DFT results

Q: What does HSE06 give for cubic boron arsenide?
A: The strongest infrared line in HSE06 is 719 cm⁻¹, the strength of the strongest infrared line in HSE06 is 62 km/mol per formula unit, the strength per volume of all the infrared lines in HSE06 is 2.28 km/mol per Å³, the share of the strongest infrared line in the strength of all, in HSE06 is 100 % and the highest vibration at Γ, without the longitudinal shift, in HSE06 is 719 cm⁻¹.
As measured, BAs (F-43m) has a highest zone-centre phonon of 698 cm⁻¹ (zinc blende, single crystal, 294 K, Raman spectroscopy).